Simulation summary

zinc-blende CdTe (F-43m); PBEsol; volume 34.2 A^3/atom [measured: volume 34.01 Å³/atom (diffraction)]
TaVIr2O8 (Immm), +1% biaxial strain in the (001) plane, other dimensions held; r2SCAN; net magnetization 0.04 μ_B/atom
Hf2 Pd1 Pt1 (Amm2); PBEsol; lowest ω<sub>opt</sub>(Γ) (< 0 if imaginary) 89.54 cm^-1
Ga1 Ni2 Pd1 (P4/mmm), +1.6% biaxial strain in the (110) plane; HSE06 (remark: doubtful: it relaxed to a cell whose proportions differ from the given one's by over 8%); lowest ω<sub>opt</sub>(Γ) (< 0 if imaginary) 101.0 cm^-1
YNi2Si2 (I4/mmm), +2% biaxial strain in the (110) plane; PET-OMAD-S (machine-learned potential); energy relative to the unstrained structure 7.415 meV per atom; average of the two in-plane principal stresses (tension taken as positive) 4.030 GPa
Ag1 Al2 Ru3 Ti2 (P4/mmm); PET-OMAD-S (machine-learned potential); enthalpy of formation -0.62 eV per atom
CuInSSe (I212121), -2.25% uniaxial strain along [001]; vdW-DF3-opt2 (remark: without LO-TO splitting); highest-frequency Γ mode without LO–TO splitting 290 cm^-1
Ge1 Sb2 Se4 (R-3m), -2.25% uniaxial strain along [0001]; rVV10; energy relative to the unstrained structure 1.798 meV per atom; uniaxial stress (tension positive) -0.974 GPa
Zr3Pd4Sb4 (I-42m); PBEsol+DMFT; long-time d-shell moment in the paramagnet (maximum over sites) 0.000 Bohr magnetons; largest instantaneous d-electron local moment 0.789 Bohr magnetons
Hg1 Sb2 (P-3m1); r2SCAN+rVV10; volume 28.6 A^3/atom
Al1 La1 Se2 (Pmn2<sub>1</sub>); HSE06; calculated band-gap energy 1.64 eV
Ba2 O3 Sr1 (Cmcm), at 1.5 GPa; PBEsol; static dielectric constant κ 20.3
Ni1 Ta1 (P4/nmm); HSE06; enthalpy of formation -0.26 eV per atom
SrCaNBr (P-3m1); PBEsol; G<sub>H</sub> 33.23 GPa; Young's modulus (Voigt–Reuss–Hill average) 83.02 GPa; c<sub>11</sub> 106.3 GPa; c<sub>12</sub> 35.76 GPa; c<sub>13</sub> 27.42 GPa
Bi1 F1 Te1 (P6<sub>3</sub>mc), +2% biaxial strain in the (0001) plane, other dimensions held; PBE0-1/3+SOC; calculated band-gap energy 2.08 eV
SrCaBiBr (R3m); HSE06; electron effective mass m* 0.19 m_e
Ag1 Ir2 La2 (Immm); r2SCAN; density of states within about 0.2 eV of the Fermi energy 0.642 states/eV per atom; Drude plasma energy ħω_p averaged over directions 3.722 eV; orientation-averaged ρλ product 17.81 10⁻¹⁶ Ω m²
Cs1 H4 K1 Rb2 (P4/mmm), -3% biaxial strain in the (001) plane; r2SCAN; energy relative to the unstrained structure 5.214 meV per atom; average of the two in-plane principal stresses (tension taken as positive) -1.082 GPa
Cd1 Ge1 In2 N4 (I-42m); PBEsol+D3; enthalpy of formation -0.23 eV per atom
HfZrCS (R3m); vdW-DF-cx; density of states within about 0.2 eV of the Fermi energy 0.098 states/eV per atom
Nb1 Pd8 V3 (C2/m); r2SCAN; enthalpy of formation -0.32 eV per atom
Al4 Hg1 In3 Zn4 (I4mm); r2SCAN; enthalpy of formation 0.06 eV per atom
hexagonal hafnium diboride; OFR2; volume 9.8 A^3/atom [measured: volume 9.90 Å³/atom (diffraction)]
3R-molybdenum ditelluride; r2SCAN+rVV10; lowest ω<sub>opt</sub>(Γ) (< 0 if imaginary) 120.3 cm^-1; isotropic average of the lattice thermal conductivity tensor at 300 K 18.07 W m⁻¹ K⁻¹; κ<sub>lat</sub> ⊥ c at 300 K 26.02 W m⁻¹ K⁻¹; direction-averaged lattice contribution to the thermal conductivity at 300 K with every element isotopically pure 19.26 W m⁻¹ K⁻¹ [measured: MoTe2 (P63/mmc): thermal conductivity 2.5 W/(m K) (single crystal, along c, 300 K, TDTR), thermal conductivity 19 W/(m K) (single crystal, in the basal plane, 300 K, beam-offset TDTR)]
Cd1 Gd1 Ge2 Ni1 (F222); HSE06; density of states within about 0.4 eV of the Fermi energy 0.211 states/eV per atom; spin polarization around the Fermi energy 2.45 %; max. atomic spin moment m<sub>s</sub> 7.154 Bohr magnetons
HfGeO4 (P-421m); PBEsol; calculated band-gap energy 2.49 eV
ZnBr2 (P-3m1); HSE06+BSE; lowest direct exciton binding energy 0.728 eV; refractive index at 589 nm including excitonic effects 2.202 [measured: ZnBr2 (I41/acd): refractive index 1.818 (at 589 nm)]
Ru2W3C2N3 (P-6m2), on the lattice of Nb2W3C2N3; SCAN; density of states within about 0.2 eV of the Fermi energy 0.779 states/eV per atom
cubic tin telluride, +2% biaxial strain in the (111) plane, other dimensions held; PBEsol (remark: doubtful: the k-mesh, or the interpolation on it, may be too coarse); lowest ω<sub>opt</sub>(Γ) (< 0 if imaginary) -40.09 cm^-1
wurtzite ZnO (P63mc), +2% uniaxial strain along [11-20]; HSE06; volume 12.0 A^3/atom [measured: unstrained ZnO (P63mc): volume 11.90 Å³/atom (293 K, diffraction)]
F5 Pd1 Rb2 (P4/mmm); HSE06; c<sub>33</sub> 108.5 GPa; c<sub>44</sub> 5.92 GPa; ν<sub>VRH</sub> 0.290; isotropic aggregate V<sub>P</sub> 3.071 km s⁻¹; transverse acoustic velocity v<sub>T</sub> in polycrystalline form 1.671 km s⁻¹; Debye characteristic temperature from elastic data 203.9 K
Se1 Te5 Zn6 (Pmm2); PBEsol; enthalpy of formation -0.44 eV per atom